Computed values

With GGA-PBE, we obtain for Mn₂SbBi (112̄0) (space group P6̄m2, No. 187) (8.4-Å-thick slab) a work function of 4.2 eV. Calculations on L12 Ag₃Mg (111) (space group Pm3̄m, No. 221) (9.6-Å-thick slab) with GGA-PBE (remark: doubtful: the k-mesh, or the interpolation on it, may be too coarse) yield a work function of 4.3 eV. With r²SCAN, we obtain for a slab cut parallel to the (010) plane of Ta₂O₅ (thickness of about 13 Å, with substitution of the outermost O by S) a work function of 4.3 eV. Calculations on an atomically thin sheet of HfTe₂ (space group P3̄m1, No. 164) (4 ML) with r²SCAN yield a work function of 4.8 eV. Measurements on Pt2Si (I4/mmm) find a work function of 5.6 eV (approximate mid-value of reported values). With GGA-PBE, we obtain for the (100) surface of Pt2Si (space group I4/mmm) (6.0 Å film) a work function of 5.0 eV. Measurements on the (001) surface of Ni (Fm-3m) find a work function of 5.22 eV ((001) face). With GGA-PBEsol, we obtain for the (001) surface of Ni (space group Fm-3m) (5.2 Å film) a work function of 5.0 eV. Calculations on ordered WGe₀.₅Si₀.₅ (112̄0) (space group P6̄m2, No. 187) (6.3-Å-thick slab) with GGA-PBE yield a work function of 4.2 eV. Calculations on ordered Ta₀.₅Nb₀.₅P₂ (010) (space group Cm, No. 8) (6.5-Å-thick slab) with GGA-PBEsol yield a work function of 4.6 eV. With GGA-PBE, we obtain for a (100) film of BaMgGe (about 12 Å thick, with In for the outermost Mg) a work function of 3.2 eV. Calculations on the (0001) surface of SnGe (space group P-6m2) (21.6 Å film, hydrogen-capped) with DFT-LDA yield a work function of 4.2 eV. Calculations on a slab cut parallel to the (101̄1) plane of TiO (thickness of about 7 Å, with substitution of the outermost O by Se) with AM05 yield a work function of 4.4 eV. Calculations on D023-ZrGa₃ (100) (8.0-Å-thick slab) with GGA-PBE yield a work function of 4.1 eV. Calculations on Mn₃Sn (0001) (space group P6₃/mmc, No. 194) (8.6-Å-thick slab) with GGA-PBEsol yield a work function of 4.5 eV. As measured, the (111) surface of Rh (Fm-3m) has a work function of 5.46 eV (single crystal, (111) face, recommended value from a review of measurements). Calculations on Rh (111) (6.6-Å-thick slab) with GGA-PBE yield a work function of 5.1 eV. With optB88-vdW, we obtain for the (100) surface of SrCu2Sb2 (space group P4/nmm) (4.5 Å film) a work function of 4.0 eV. Measurements on PtSi (Pnma) find a work function of 4.97 eV. Calculations on orthorhombic PtSi (001) (14.9-Å-thick slab) with RPBE yield a work function of 4.7 eV. With r²SCAN, we obtain for face-centered cubic Ac (110) (7.8-Å-thick slab) a work function of 2.7 eV. Calculations on a slab cut parallel to the (001) plane of MnTe₂ (thickness of about 8 Å, with substitution of the outermost Mn by Sn) with r²SCAN yield a work function of 5.1 eV. Calculations on VCoAg (100) (space group Imm2, No. 44) (7.5-Å-thick slab) with GGA-PBE (remark: doubtful) yield a work function of 4.1 eV. With GGA-PBEsol, we obtain for the (101) surface of ThCr2Si2-type SrCo2P2 (space group I4/mmm) (10.6 Å film) a work function of 4.5 eV. Calculations on an atomically thin sheet of C (biaxially strained in-plane by +3.2%) with LAK (remark: doubtful) yield a work function of 4.5 eV. Calculations on Pb_Sb in a sheet of SbNbSe₄ (in-plane strain εxx = εyy = +3%, 25% Pb) with r²SCAN yield a work function of 5.7 eV. With optB88-vdW, we obtain for an atomically thin sheet of ordered W₀.₅Mo₀.₅Te₂ (space group Pm, No. 6) (1L nanosheet) a work function of 4.7 eV. With GGA-PBE, we obtain for ZrTi₂N₃ (110) (space group I4/mmm, No. 139) (4.4-Å-thick slab) a work function of 2.5 eV.